When ordered CaTe0.5Se0.5 (P4/mmm, #123) is calculated with HSE06 hybrid DFT, the calculated band gap is 2.4 eV. We ran HSE06@PBE on a two-dimensional (2D) nanosheet of InS (biaxially strained in plane by +1%) and found that its calculated band gap is 2.7 eV. When RbLiTa2O6 (Pmm2) (+1% uniaxial strain along [100]) is calculated with DFT (PBEsol), the calculated band gap is 2.1 eV. We ran r2SCAN meta-GGA on CuSnF6 (P-1) and found that its calculated band gap is 1.0 eV. Experimentally, WSe2 (P63/mmc) has a band gap of 1.2 eV (2H). When 2H-WSe2 (P63/mmc, #194) is calculated with GW (G0W0 from LDA) (remark: doubtful), the calculated band gap is 2.2 eV. We ran DFT (PBEsol) on ordered InAs0.75Sb0.25 (Amm2, #38) (biaxially strained by -4.5% in the (001) plane, cell otherwise fixed) and found that its calculated band gap is 0.0 eV. We ran DFT-LDA on InVSe4 (Pmn21, #31) (+1.6% isotropic strain within the (001) plane) and found that its calculated band gap is 0.0 eV. When ordered Hg0.25Zn0.75S0.5Se0.5 (Amm2, #38) is calculated with PBE0@PBE, the calculated band gap is 2.6 eV. We ran HSE06 hybrid DFT on Pb2ZrTiO6 (P4mm) (remark: doubtful: differences from other cells or methods may come from unequal k-meshes, smearings or other settings) and found that its calculated band gap is 3.5 eV. We ran DFT-LDA on TiWCo3Al3 (R-3m, #166) and found that its calculated band gap is 0.0 eV. When ordered Cd0.5Hg0.5Te (P-4m2, #115) (-1% isotropic strain within the (100) plane) is calculated with HSE06 hybrid DFT, the calculated band gap is 0.6 eV. When HfSi (Pnma, #62) (keeping the TiSi lattice) is calculated with DFT (PBEsol), the calculated band gap is 0.0 eV.